Q: What does LDA give for SbCl5 in P21/c?
A: The lowest optical phonon at the zone centre (negative if imaginary) is 17.45 cm⁻¹.

Task: estimate the PBEsol+DMFT result for tetragonal Mn$_3$Co$_4$Ga in No. 141.
Answer: largest lasting moment of a d shell in the paramagnet 3.254 μB and largest instantaneous moment of a d shell 3.479 μB

Task: estimate the r²SCAN+rVV10 result for ICl3 in P-1.
Answer: electron effective mass 0.75 m_e

Q: What does PBEsol give for Fe3Pt in Immm?
A: The magnetic moment is 2.13 μB/atom.
In the lab, Fe3Pt (Cu3Au (L1_2) type, ordered, Pm-3m) shows a saturation moment per atom of 2.2 μB (extrapolated to 0 K, magnetization).

Q: What does MACE-MPA-0 (machine-learned potential) give for tetragonal V$_7$Sn in No. 139?
A: The elastic constant C44 is 43.43 GPa, the Poisson's ratio (Hill average) is 0.362, the longitudinal speed of sound in a polycrystal is 5.755 km/s, the transverse speed of sound in a polycrystal is 2.677 km/s and the elastic Debye temperature is 370.0 K.

Task: estimate the PBEsol result for tetragonal Cr$_2$Ir$_3$ in No. 139.
Answer: formation energy -0.17 eV/atom

Q: What does PBEsol give for monoclinic Na$_2$BaSrB$_2$O$_6$ in No. 8 (+2% biaxial strain in the (100) plane)?
A: The volume is 13.1 Å³/atom.

Q: What does PBEsol give for hexagonal La$_2$O$_2$S?
A: The volume is 19.3 Å³/atom.
When it is measured, the volume is 19.70 Å³/atom (diffraction).

Task: estimate the MACE-MPA-0 (machine-learned potential) result for monoclinic Cd$_3$MgS$_2$Te$_2$ in No. 6.
Answer: formation energy -0.65 eV/atom

Q: What does r²SCAN give for tetragonal Mn$_6$SiGeC$_2$ in No. 121 (+2% biaxial strain in the (001) plane)?
A: The lattice constant a is 5.347 Å, the lattice constant c is 8.288 Å, the density is 6.368 g/cm³, the mean distance to the nearest neighbour is 2.088 Å, the shortest distance from Si to its first shell of neighbours is 2.446 Å and the longest distance from Si to its first shell of neighbours is 2.674 Å.

Task: estimate the PET-OMat-S (machine-learned potential) result for tetragonal LaSb in No. 123.
Answer: volume 30.5 Å³/atom
Experimentally, LaSb (Fm-3m) has a volume of 33.93 Å³/atom (diffraction).

Q: What does BLYP give for tetragonal CsLiOsO$_4$ in No. 82?
A: The theoretical smallest direct gap is 0.961 eV.